| formula | symmetry | functional | cell volume per atom [Å³/atom] | observed |
|---|---|---|---|---|
| orthorhombic Rb₃K₃OTe₂ | Fmm2 | r2SCAN | 35.9 | - |
| monoclinic ordered Mg₀.₂₅Cd₀.₇₅S | C2/m | r2SCAN+rVV10+SOC | 19.4 | - |
| orthorhombic ordered Ga₀.₄Al₀.₆Sb₀.₆As₀.₄ | Imm2 | r2SCAN | 26.5 | - |
| AgNbO3 | P4mm | LDA | 12.0 | AgNbO3 (Pbcm): volume = 12.15 Å³/atom (292 K, diffraction) |